Calculated properties

rocksalt LiH, -1% uniaxial strain parallel to [111]
functional: PBE
remark: without LO-TO splitting
maximum zone-center phonon frequency (no LO-TO splitting): 599 1/cm
measured: unstrained LiH (Fm-3m): highest zone-centre phonon 592 cm⁻¹ (zone-centre TO phonon)

ZrAu<sub>4</sub> (Pnma, #62)
functional: PBE
atomic volume: 18.4 Å3/atom